{"compound": "(1 0 0) MgSiO3 surface", "space_group": "C2/m, no. 12", "system": "6.3 Å slab", "method": "GGA-PBE", "theoretical direct gap E_g,dir [eV]": 4.962, "experiment": "bulk MgSiO3 (enstatite, Pbca): band gap 8.8 eV (300 K, normal-incidence specular reflectance)"}
{"compound": "PdSeS", "space_group": "P2_1/c, no. 14", "system": "neutral missing palladium atom (site 1 of 2), 24-atom supercell", "method": "r²SCAN", "theoretical highest occupied to lowest unoccupied eigenvalue gap [eV]": 0.000}
{"compound": "BaSrCuO2Br", "space_group": "R3m", "system": "(11-20) surface, 8.2 Å film", "method": "GGA-PBE", "VBM depth below vacuum [eV]": 3.2}
{"compound": "ZnCo4FeO8", "space_group": "R3m, no. 160", "method": "PBE+U", "theoretical band gap [eV]": 0.0}
{"compound": "W3Re", "space_group": "R-3m", "method": "revPBE", "D(E) averaged from about 0.2 eV below to about 0.2 eV above E_F [states/eV per atom]": 0.705, "mean Fermi speed [10⁵ m/s]": 6.524}
{"compound": "alpha-PbO2", "space_group": "Pbcn", "system": "(100) surface, 5.1 Å film", "method": "GGA-PBE", "VBM depth below vacuum [eV]": 7.2}
{"compound": "Janus SnSSe", "space_group": "P3m1", "system": "sheet, 3 layers", "method": "PBE0@PBE", "theoretical band gap [eV]": 2.0, "experiment": "SnSSe (alloy, P-3m1): band gap 1.59 eV (nanostructure, diffuse reflectance)"}
{"compound": "Al4As3F3", "space_group": "Cm, no. 8", "method": "HSE06@PBE", "theoretical direct gap E_g,dir [eV]": 2.735}